Formula; Space group; Case; Functional; Remark; Result; observed
NbN; I41md; (110) surface, 6.2 Å film; PBE; -; electron affinity 2.81 eV; -
V2CP MAX phase; -; (11-20) facet, 6.1 Å slab; PBEsol; -; surface formation energy 2.88 J m-2; -
Al2AsSb; Cm; -; PBE; -; volume 26.7 Å³ per atom; -
AuSn2; Fm-3m; Sn_i× defect, Sn-rich case, periodic cell with 24 atoms; BLYP; doubtful: it includes the strain energy of another functional's geometry; E_f 3.29 eV; -
In5AlAs6; P1; Si_As defect (site 4 of 6), 1 of 12 replaced; r2SCAN+SOC; doubtful: it includes the strain energy of another functional's geometry; substitutional energy 1.85 eV; -
TaMoS4; P-6m2; Y_Ta defect, 1 of 4 replaced; PET-OMat-S (machine-learned potential); doubtful: it includes the strain energy of another functional's geometry; substitutional energy 0.39 eV; -
6R-plumbous iodide; -; sheet, 1L; HSE06@PBE; -; calculated direct band gap 3.590 eV; PbI2 (P63mc): optical gap 2.58 eV (nanostructure, 3 layers, 3 nm, 4 K, exciton photoluminescence peak wavelength)
B2 SrCd; -; -; LDA; -; volume 29.8 Å³ per atom; volume 32.07 Å³/atom (diffraction)
NbP (niobium monophosphide); I41md; (110) facet, 5.9 Å slab; WC; doubtful: it includes the strain energy of another functional's geometry; surface formation energy 2.44 J m-2; -
Li2Pt; P6/mmm; (11-20) surface, 10.4 Å film; PET-MAD-S 1.6 (machine-learned potential); -; surface formation energy 0.94 J m-2; -
SnSSe; P63mc; Sb_Se defect, (0001) biaxial strain ε_∥ = +1.6% (ordered-cell indexing), 1 of 8 sublattice sites; rev-vdW-DF2; -; calculated gap between the highest occupied and lowest unoccupied levels 0.000 eV; -
zuktamrurite (iron diphosphide); -; -; PBE; -; volume 12.7 Å³ per atom; -